Calculated properties

HSE06 run on AlLaSSe (Pm, No. 6), (001) biaxial strain, ε = -0.8% finished: calculated min. direct gap = 1.368 eV
LDA run on HfN4TaV2 (Pmm2, No. 25) finished: average volume per atom = 10 Å³/atom
PBEsol run on CdSe (Cmc21, No. 36) finished: shear modulus (VRH average) = 14.84 GPa, isotropic Young's modulus in the Voigt–Reuss–Hill (VRH) scheme = 40.66 GPa, Poisson's ratio (Hill) = 0.370, polycrystalline longitudinal sound velocity = 3.579 km/s, aggregate shear-wave velocity VS = 1.624 km/s, Debye temperature derived from elastic moduli = 179.0 K [measured: CdSe (P63mc): shear modulus = 15.29 GPa (polycrystal, 295 K, from pulse-echo speeds of sound), Young's modulus = 41 GPa (polycrystal, 298 K), Poisson's ratio = 0.37, longitudinal speed of sound = 3.63 km/s, Debye temperature = 181.7 K (at 0 K); CdSe (hexagonal, class 6mm, P63mc): transverse speed of sound = 1540 m/s (piezoelectrically stiffened shear mode v4D)]
AM05 run on Au8Sn (I4/mmm) finished: calculated bandgap = 0.0 eV
GFN1-xTB (tight binding) run on ordered Ga0.75Al0.25Sb0.25As0.75 (Pmm2, No. 25) finished: average volume per atom = 25 Å³/atom
rVV10 run on Cd2I6Mn (P-31m, No. 162) (remark: doubtful) finished: electron effective mass m* = 0.33 m_0
PBEsol run on ordered NaInTe0.5Se1.5 (C2, No. 5) finished: electron effective mass m* = 0.19 m_0
HSE06 run on V3W5 (P4/mmm, No. 123) finished: bulk modulus B = 286 GPa